Formula & Symmetry & Case & Method & Remark & Result & measured \\
\hline
InGaSe3 & P21/m & sheet, 1 layer & HSE12 & - & calculated smallest direct gap 2.215 eV & - \\
TiGeO4 & - & (100) film, about 9 Å thick (on the ordered crystal's own axes), with Hf for the outermost Ti & HSE12s+SOC & - & calculated smallest direct gap 4.629 eV & - \\
AlNaP2Se6 & C2, monoclinic & 2D form, layer count 3 & rVV10 & - & calculated smallest direct gap 1.798 eV & - \\
Sr4CaO5 & I4/m & (001) surface, 10.1 Å film & r2SCAN+D3(BJ) & - & calculated smallest direct gap 2.971 eV & - \\
MoCu2Se4 & P-42m, tetragonal & - & HSEsol & - & calculated smallest direct gap 1.799 eV & - \\
ordered Mg0.4Cd0.6S & R-3m, rhombohedral & - & TASK & - & calculated smallest direct gap 2.674 eV & - \\
SrBa2Cl6 & Immm, orthorhombic & (100) surface plane, 10.1 Å slab & DFT (r2SCAN) & - & calculated smallest direct gap 5.484 eV & - \\
ScY2N3 & P-3m1, trigonal & (11-20) surface plane, 6.7 Å slab & hybrid DFT (HSE06) & - & calculated smallest direct gap 1.916 eV & - \\
AuCsC2 & P4/mmm, tetragonal & (110) surface plane, 10.0 Å slab & DFT (PBEsol) & - & calculated smallest direct gap 1.642 eV & - \\
Al5NP3As & Imm2, orthorhombic & - & hybrid DFT (HSE06) & - & calculated smallest direct gap 1.891 eV; m_h* (harmonic average over directions) 0.406 mₑ & - \\
Sn2Pb3S5 & C2/m, monoclinic & - & HLE16 & - & calculated smallest direct gap 1.062 eV & - \\
CuLa3O6 & P2/m, monoclinic & (110) surface plane, 6.3 Å slab & hybrid DFT (HSE06) & - & calculated smallest direct gap 2.572 eV & - \\
B5P2AsSb2 & Imm2, orthorhombic & (010) surface plane, 6.8 Å slab & optB86b-vdW & doubtful: the gap is so narrow that the bands may be crossed or inverted & calculated smallest direct gap 0.561 eV & - \\
ordered In0.8Al0.2As0.2Sb0.8 & Imm2, orthorhombic & - & HISS & - & calculated smallest direct gap 0.825 eV & - \\
Ag2CdSiSe2Te2 & Fmm2 & (110) surface, 9.1 Å film & hybrid DFT (HSE06) & - & calculated smallest direct gap 1.885 eV & - \\
AuAg3Se2 & R32, rhombohedral & (10-10) surface plane, 6.3 Å slab & DFT (r2SCAN) & - & calculated smallest direct gap 1.444 eV & bulk AuAg3Se2 (I4132): band gap 0.9 eV (powder, diffuse reflectance) \\